Computed values

Task: estimate the PET-OMat-S (machine-learned potential) result for trigonal CoCu2In3 (P-3m1, no. 164) (remark: without LO-TO splitting).
Answer: highest Γ-point phonon frequency 165 1/cm

As measured, ZrB12 (Fm-3m) has a highest zone-centre phonon of 1090 cm⁻¹ (single crystal, polarised Raman scattering).
Task: estimate the DFT (r2SCAN) result for ZrB12 (Fm-3m) (remark: without LO-TO splitting).
Answer: highest Γ-point phonon frequency 1097 1/cm

Task: estimate the PET-MAD-S 1.6+D3(BJ) (machine-learned potential) result for hexagonal RbNaSc2S4 (P-6m2, no. 187) (remark: without LO-TO splitting).
Answer: highest Γ-point phonon frequency 381 1/cm

Q: What does DFT (PBEsol) give for orthorhombic Li9BiSb2 (Immm, no. 71) (under biaxial strain of -1.5% in the (001) plane) (remark: without LO-TO splitting)?
A: The highest Γ-point phonon frequency is 406 1/cm.

Q: What does MACE-MPA-0 (machine-learned potential) give for Rh4NiPtZn6 (I4/mmm) (remark: without LO-TO splitting)?
A: The highest Γ-point phonon frequency is 221 1/cm.

Q: What does PET-OMat-S (machine-learned potential) give for orthorhombic BaLi2Pd (Cmcm, no. 63) (remark: without LO-TO splitting)?
A: The highest Γ-point phonon frequency is 373 1/cm.

Q: What does DFT (PBEsol) give for a two-dimensional structure of WMoS3Se (remark: without LO-TO splitting)?
A: The highest Γ-point phonon frequency is 444 1/cm.

Measurements on CH4N2S (Pnma) find a highest zone-centre phonon of 3377 cm⁻¹ (powder, FTIR transmission).
Q: What does DFT (LDA) give for thiourea (CH4N2S) (Pnma) (remark: without LO-TO splitting)?
A: The highest Γ-point phonon frequency is 3319 1/cm.

Task: estimate the PET-OMat-S (machine-learned potential) result for tetragonal Ti4CoGa3 (P4/mmm, no. 123) (remark: without LO-TO splitting).
Answer: highest Γ-point phonon frequency 256 1/cm

Q: What does MACE-MPA-0 (machine-learned potential) give for orthorhombic WMoO6 (Cmmm, no. 65) (remark: without LO-TO splitting)?
A: The highest Γ-point phonon frequency is 988 1/cm.

Q: What does PET-OMat-S (machine-learned potential) give for Pd4In3Sb (Cmmm) (remark: without LO-TO splitting)?
A: The highest Γ-point phonon frequency is 174 1/cm.

Q: What does GAM give for In4BP4Sb (Imm2) (remark: without LO-TO splitting)?
A: The highest Γ-point phonon frequency is 439 1/cm.